{"formula": "Ge-substituted Hf0.5Zr0.5O2 in the antipolar orthorhombic Pbca structure (6.25% of cation sites) with uncompensated vacancies on 1.56% of the O sublattice", "case": "zero stress, one Hf15Zr15Ge2O63 special quasirandom structure (SQS)", "xc": "HSE06 on r²SCAN+rVV10 geometries", "remark": "not checked against measurements", "ΔE_HOMO relative to the polar Pca2_1 phase, aligned at the anions [eV]": 0.04, "conduction-band offset relative to the polar Pca21 phase (anion-aligned) [eV]": 0.22}
{"formula": "Sn(NMe2)4 adsorbed on Si(100)-(2×1), with one Cl on each dimer atom", "case": "coverage 0.85 per nm², reacted: split into SnC4H12N2Cl2 (with Cl2 from the surface, unbound) and 2 × C2H6N (on Si), 2 Sn-N bonds opened", "xc": "HSE06-D3//r²SCAN+rVV10", "remark": "not checked against measurements; other products may be lower", "ΔE_ads, reactive, from the gas phase (exothermic < 0) [eV]": -0.71}
{"formula": "Mg-doped polar orthorhombic Hf0.5Zr0.5O2 (Pca2₁) with Mg on 3.12% of cation sites and charge-compensating vacancies on 1.56% of O sites", "case": "-1% biaxial strain relative to the polar phase's (111) plane, lowest-energy orientation for this phase, one Zr16Hf15MgO63 SQS cell", "xc": "PBEsol", "remark": "not checked against measurements", "total energy difference with respect to the Pca2_1 ferroelectric film [meV per formula unit]": 0.0}
{"formula": "amorphous InGaZnO4 (cooled at 270 K/ps)", "case": "Zn atom (bonded to 4 O at 1.90 to 2.31 Å), defect-free, quenched sample 8", "xc": "r²SCAN", "remark": "such values missed their lab check; a learned potential made the glass", "electric quadrupole interaction constant C_Q(⁶⁷Zn) [MHz]": -33.2, "electric-field-gradient (EFG) asymmetry η": 0.77}
{"formula": "single sodium atom on free-standing graphene with a four-atom vacancy centred on one C with its three neighbours, its 6 edge atoms each bonded to one H", "case": "where the atom settles on the sheet", "xc": "r²SCAN+rVV10", "Bader charge on the Na atom [e]": 0.91, "Hirshfeld magnetic moment of Na [Bohr magnetons]": 0.00, "total spin moment of the cell [Bohr magnetons]": 1, "d_min(Na–C) [Å]": 2.52}
{"formula": "reaction chd* → cyclo[CH2CHCHCHCHCH]* + H* on Mo(110) precovered with 10.7 H per nm²", "case": "1.12 nm² cell, chd: 1,3-cyclohexadiene", "xc": "harmonic transition-state theory on RPBE//rev-vdW-DF2", "remark": "any barrier to entering the layer is left out; may be too fast, as any rise to the separated fragments isn't counted", "log10 of the reactive uptake coefficient at 300 °C, excluding site blocking by the layer": -1.6}
{"formula": "SiMe2(NMe2)2 adsorbed on amorphous SiO2 with 2.1 OSiMe3 and 2.1 OH per nm²", "case": "undissociated, 0.69 molecules/nm²", "xc": "r²SCAN+rVV10", "remark": "not checked against measurements; one small patch, and a learned potential made the glass; the surface is metastable, as it has a lower form", "adsorption energy E_ads (negative = exothermic) [eV]": -0.77}
{"formula": "oxidation by aqueous H2SO5 of the Si–Si bond in silicon modeled as a Si(SiH3)(OH)2–SiH3 cluster", "case": "one-step oxidation by 1 molar preassociated etchant with 3 added explicit waters", "xc": "ωB97M-V/SMD//B3LYP-D4", "remark": "this method missed its lab check; B3LYP-D4 and ωB97M-V disagree, so the saddle may be misplaced", "Gibbs free energy barrier at 25 °C (largest rise from the reactants or any preceding minimum) [kJ mol⁻¹]": 125.7, "log10(k_Eyring/s⁻¹) per bond at 25 °C with 1 mol/L pre-associated etchant": -9.2}
{"formula": "bare (001) surface of C54-TiSi2", "case": "C atom (bonded to 3 H and C; 2.7 Å above the adsorbate-free surface's top heavy atom) of intact adsorbed AlEt3, 0.64 nm⁻² coverage", "xc": "RPBE ΔSCF on r²SCAN+rVV10 geometries", "remark": "its lab check passed, but had no case like this; the thin slab distorts; the surface is metastable, as it has a lower form", "carbon 1s electron binding energy below the Fermi level after calibration against a single experimental peak [eV]": 284.95}
{"formula": "bare (110)-oriented tungsten surface", "case": "C atom (bonded to H and 2 N, and to W of the surface) of intact adsorbed imidazole, 0.88 nm⁻² coverage", "xc": "r²SCAN ΔSCF on r²SCAN+rVV10 geometries", "remark": "not checked against measurements", "core-level C 1s binding-energy shift (relative to C bonded to H and 2 N in gaseous imidazole, after adding the adsorbate-free surface's work function) [eV]": -1.80, "initial-state part of the C 1s shift (relative to C bonded to H and 2 N in gaseous imidazole, after adding the adsorbate-free surface's work function) [eV]": 1.25, "final-state (screening) part of the C 1s shift (relative to C bonded to H and 2 N in gaseous imidazole, after adding the adsorbate-free surface's work function) [eV]": -3.05}
{"formula": "the gas-phase dissociation CoCl2(OH) → CoCl(OH) + Cl", "xc": "ωB97M-V//ωB97X-D3(BJ)", "remark": "not checked against measurements", "BDE at 0 K [eV]": 1.84}
{"formula": "LiIrGa2", "sg": "Fm-3m", "experimental value": "a = 6.004 Å (diffraction)", "xc": "RPBE", "a-axis length [Å]": 6.143}
{"formula": "6-cation-layer α-Al2O3(11-20) slab (corundum, R-3c) in vacuum", "case": "hkl for a 4.8 × 4.8 × 13.0 Å cell, ε_biax = +2%, bare", "xc": "r²SCAN+rVV10", "remark": "not checked against measurements; the k-mesh can miss a band edge", "EA (bulk band edge, mean of both faces) [eV]": 1.86}
{"formula": "AlN(0001) surface terminated by NH2 on three quarters of the top Al and by NH3 on the remaining quarter", "case": "reaction MoO2Br2 → MoO2Br2* (in which the surface's N-H bond parts), 1.00 nm² supercell, gas pressure 10 Pa", "xc": "transition-state theory on r²SCAN+rVV10", "remark": "this method missed its lab check on sticking probabilities; includes a surface proton's move; the polar slab has an unscreened field; with estimated vibrations", "log10 of the first-order pre-exponential factor for reaction of the adsorbed species in s⁻¹ at 250 °C": 13.7, "log10[k(250 °C)/s⁻¹] for the adsorbed precursor state reacting": 7.3}
{"formula": "surface dissociation step Al(C2H5)F2* + * → Al(C2H5)F* + F* on Al/Ni-terminated NiAl(110)", "xc": "r²SCAN+rVV10//rev-vdW-DF2", "remark": "the same calculation in rev-vdW-DF2 missed its lab check", "ETS − EIS, with the adsorbed reactant as initial state [eV]": 0.83, "ETS − E(gas-phase reactant) [eV]": -1.30}
{"formula": "gas-phase reaction Si(NEtMe)4 + H2O → Si(NEtMe)3(OH) + HNEtMe", "xc": "transition-state theory on r²SCAN-D4//PBE0-D3(BJ)", "remark": "not checked against measurements; the barrier from the reactants' complex may be much higher", "lg(k′/s⁻¹) at 200 °C and 100 Pa coreactant partial pressure, pseudo-first-order": -9.6, "lg(k′/s⁻¹) at 300 °C and 100 Pa coreactant partial pressure, pseudo-first-order": -7.6, "lg(k′/s⁻¹) at 400 °C and 100 Pa coreactant partial pressure, pseudo-first-order": -6.2}
{"formula": "CO2 adsorbed on Ru(10-11)", "xc": "rev-vdW-DF2", "adsorption-induced change in zero-point energy [eV]": -0.02, "net Bader charge of the adsorbate [e]": -1.00, "work function change upon adsorption at one adsorbate per 0.93 nm² [eV]": 0.25, "highest harmonic vibrational frequency of the adsorbate [cm^-1]": 1254}
{"formula": "amorphous In-Ga-Zn oxide (In:Ga:Zn = 1:4:1)", "case": "O atom (of those within 4 Å) whose 1s level changes most at an O vacancy holding one H (charge -1; with two electrons trapped on metals)", "xc": "HSE06 ΔSCF on r²SCAN geometries", "remark": "not checked against measurements; a learned potential made the glass; some sites may ionize in a larger cell; some sites include a lasting rearrangement of the glass; most sites are probably less stable than at charge +1", "1σ spread of the O 1s core-level binding-energy shift over 6 sites [eV]": 0.37}
{"formula": "the gas-phase reaction Mg(guan)2 → Mg(guan) + guan", "case": "guan: N,N'-diisopropyl-2-dimethylamidoguanidinato", "xc": "ωB97M-V//PBE0-D3(BJ)", "remark": "not checked against measurements", "reaction enthalpy for bond cleavage at 298 K [kJ mol⁻¹]": 451.0, "free energy change ΔG for the reaction at 298 K, 1 bar [kJ mol⁻¹]": 385, "free energy change ΔG for the reaction at 500 K, 1 bar [kJ mol⁻¹]": 338, "free energy change ΔG for the reaction at 700 K, 1 bar [kJ mol⁻¹]": 290}
{"formula": "SiMe4 adsorbed on bare monoclinic HfO2(-111)", "case": "undissociated, 0.76 molecules/nm²", "xc": "r²SCAN+rVV10", "remark": "not checked against measurements", "adsorption energy E_ads (negative = exothermic) [eV]": -0.70}
{"formula": "aqueous cleavage of the Si-Si bond of SiH2(OH)-SiH2BH3⁻ (a cluster model of boron-doped silicon) by HF2⁻", "case": "3 added explicit waters, c(etchant) = 1 mol/L, along the associative path", "xc": "LC-ωPBE-D3(BJ)/SMD//B3LYP-D4", "remark": "this method missed its lab check; continuum solvation is poor at so high a charge", "relative Gibbs energy of the pre-reactive complex (25 °C, separated reactants as zero) [kJ mol⁻¹]": 26.3, "Gibbs free energy change for forming the intermediate adduct from the separated reactants at 25 °C [kJ mol⁻¹]": 57.1, "Gibbs free energy of TS2 (Si–Si cleavage with 2 H transfers) relative to the separated reactants at 25 °C [kJ mol⁻¹]": 145.3, "ΔG of the product complex vs. separated reactants (25 °C) [kJ mol⁻¹]": -84.2}
{"formula": "wurtzite GaN", "case": "N interstitial adjacent to B at the Ga position (N_i–B_Ga), charge 0, spin 1/2, about Cs symmetry, nucleus: N with 1 N at 1.35 Å, 1 B at 1.50 Å and 1 Ga at 2.17 Å, part of the defect and with the most spin", "xc": "HSE06", "p-orbital spin population in the atom's PAW sphere [electrons]": 0.421}
{"formula": "Cu self-adatom on Cu(100) with 25 at.% Au in the outermost layer", "xc": "transition-state theory on r²SCAN+rVV10", "remark": "not checked against measurements; the added element's arrangement is assumed", "surface-diffusion hop rate per path, lowest-barrier direction, 25 °C [s⁻¹]": 74, "surface-diffusion hop rate per path, lowest-barrier direction, 100 °C [s⁻¹]": 10000, "surface-diffusion hop rate per path, lowest-barrier direction, 250 °C [s⁻¹]": 2.9e+06, "surface-diffusion hop rate per path, lowest-barrier direction, 400 °C [s⁻¹]": 6.7e+07}
{"formula": "gas-phase dissociation BF3(py) → BF3 + pyridine", "case": "py: pyridine", "xc": "B2GP-PLYP-D3(BJ)//ωB97X-D3(BJ)", "remark": "not checked against measurements", "BDE at 0 K [eV]": 0.98}
{"formula": "gaseous MoI2", "case": "name: molybdenum diiodide", "xc": "binary-encounter-Bethe (BEB) theory on Hartree-Fock orbitals with an ωB97M-V threshold", "remark": "not checked against measurements; Hartree-Fock's electronic state may differ from DFT's", "total electron-impact ionization cross section at 10 eV [Å²]": 0.243, "total electron-impact ionization cross section at 12 eV [Å²]": 1.88, "total electron-impact ionization cross section at 15 eV [Å²]": 4.98, "total electron-impact ionization cross section at 20 eV [Å²]": 8.94, "total electron-impact ionization cross section at 30 eV [Å²]": 13.1, "total electron-impact ionization cross section at 50 eV [Å²]": 15.4}
{"formula": "interstitial O2 in amorphous In-Ga-O (In:Ga = 3:1)", "case": "at a site beside a void where it rests at charge 0 as a triplet O2 molecule, with O bonded to In at 2.64 Å, and O bonded to In at 2.51 Å, In at 2.51 Å", "xc": "HSE06", "remark": "a learned potential made the glass; not checked against measurements, and a related check on crystals missed; one site in one model; includes a lasting rearrangement of the glass", "Ec − ε(0/2-) [eV]": 0.78, "Ec − ε(0/1-) [eV]": 1.29, "Ec − ε(1-/2-) [eV]": 0.28}
{"formula": "BaTiO3", "sg": "P4mm", "case": "tetragonal perovskite structure, in shear on (010) along [100], other stresses relaxed", "xc": "r²SCAN", "remark": "in r2SCAN the structure is unstable, or nearly so, even before it's strained", "τ_true at shear strain γ = 21% [GPa]": 25.3, "τ_true at shear strain γ = 22.8% [GPa]": 25.8}
{"formula": "N on O's site in amorphous In-Ga-Zn oxide (In:Ga:Zn = 3:2:1)", "case": "at an O site originally bonded to Ga at 1.89 Å, Zn at 1.94 Å, In at 2.18 Å, In at 2.49 Å, Fermi level at the conduction band minimum, against ½N2 and ½O2", "xc": "HSE06", "remark": "a learned potential made the glass; not checked against measurements, and a related check on crystals missed; one site in one model", "formation energy in charge state +1 [eV]": 5.74, "formation energy in charge state -1 [eV]": 3.84}
{"formula": "gas-phase dissociation guan⁺ (rearranged) → (CH3)2NC(N)NCH(CH3)2⁺ (rearranged) + iPr", "case": "parent molecule: the neutral radical of the N,N'-diisopropyl-2-dimethylamidoguanidinato ligand", "xc": "ωB97M-V//ωB97X-D3(BJ)", "remark": "not checked against measurements", "energy of dissociation at 0 K [eV]": 2.61}
{"formula": "gas-phase formation of MoO(SiHCl2)Cl3 and HCl from MoOCl4 and SiH2Cl2 by silylation", "xc": "r²SCAN-D4//ωB97X-D3(BJ)", "remark": "not checked against measurements", "H(products) − H(reactants) at 298 K [kJ mol⁻¹]": 48.3}
{"formula": "SiCl2 adsorbate on Ir(111)", "xc": "rev-vdW-DF2", "d_min(Cl–Ir), adsorbate Cl to surface Ir [Å]": 2.55, "d_min(Si–Ir), adsorbate Si to surface Ir [Å]": 2.32, "maximum Cl-Si bond length within the adsorbate [Å]": 2.19}
{"formula": "CH3CHCH/IrAl(110) with mixed Al/Ir termination", "xc": "rev-vdW-DF2", "d_min(C–Ir), adsorbate C to surface Ir [Å]": 2.08, "d_min(C–Al), adsorbate C to surface Al [Å]": 2.30, "maximum C-H bond length within the adsorbate [Å]": 1.12, "maximum C–C bond distance in the adsorbate [Å]": 1.51}